Calculated properties

Compound & Symmetry & measured & Functional & Incompressibility [GPa] \\
\hline
ordered Cd$_{0.2}$Mg$_{0.8}$S & P3m1 & - & PET-OMat-S (machine-learned potential) & 54 \\
InP (indium phosphide) & - & bulk modulus = 71 GPa (from measured elastic constants) & PBE & 59 \\